Simulation summary

compound  symmetry  system  experiment  functional  remark  calculated bandgap energy [eV]
Ni5GaAs  P4/mmm  -  -  HSE06  -  0.00
Co2Si3W  P-4m2  +1.6% (001) biaxial strain  -  HSE06  -  0.77
MgSTe4Zn4  I-4m2  +3% uniaxial strain parallel to [110]  -  HSE06  -  2.15
Br5Cs2HfI  I4mm  -2% (110) biaxial strain  -  LAK  -  3.19
rock salt CoO  -  +1.6% (110) biaxial strain  -  PBEsol+SOC  not the ground state  0.00
Ga5Al3As8  R3m  +1% uniaxial strain along [11-20]  -  r2SCAN  -  1.13
Cu4S4Zr  I-42m  -  -  PBE0-1/3  -  4.14
Al2As2Ga3InSb4  P1  -  -  HSE06  -  1.02
CaInSn  P63/mmc  at 0.5 GPa  -  HSE06  -  0.00
C6H7N3OS  P21/c  at 4 GPa  -  DD-r2SCANH  -  4.07
As3CuGe2  Imm2  -  -  HSE06  -  0.00
MnTe4Ti  P-3m1  +3% (0001) biaxial strain  -  LDA  -  0.00
O8PSc2V  Amm2  -  ScV0.5P0.5O4 (alloy, I41/amd): band gap = 3.46 eV (295 K, diffuse reflectance)  HSE06  -  4.72
Sc2CI2  R-3m  started as R-3m  -  HSEsol  -  0.63
Cs3KRb2O6  Imm2  -  -  HSE06  -  3.32
Cd2PbSTe2  Imm2  -  -  GW (G0W0 from r2SCAN)  -  1.76